Co₇O₈ (I4̄m2, tetragonal) by r2SCAN+U => volume 12.2 Å³/atom
BeCrO₃H (P3̄m1, trigonal) by r2SCAN+rVV10 => volume 7.8 Å³/atom
RbBe₂CN₃ (Amm2, orthorhombic) by r2SCAN+rVV10 => volume 14.2 Å³/atom
BaPtH₆ (R3̄, rhombohedral) by r2SCAN+rVV10 => volume 11.7 Å³/atom
Cu₂TiAl (I4/mmm, tetragonal) by r2SCAN meta-GGA => volume 13.5 Å³/atom; vs experimental value: Cu2TiAl (Fm-3m): volume 13.66 Å³/atom (diffraction)
hexagonal Cs₂NaFeF₆ (R3̄m, rhombohedral) by r2SCAN meta-GGA => volume 17.2 Å³/atom; vs experimental value: volume 17.39 Å³/atom (diffraction)
Cs₃K₂NaSb₂ (P3m1, trigonal) by DFT (PBE) => volume 48.0 Å³/atom
CsMn₂F₆ (Pnma, orthorhombic) by r2SCAN+U => volume 16.1 Å³/atom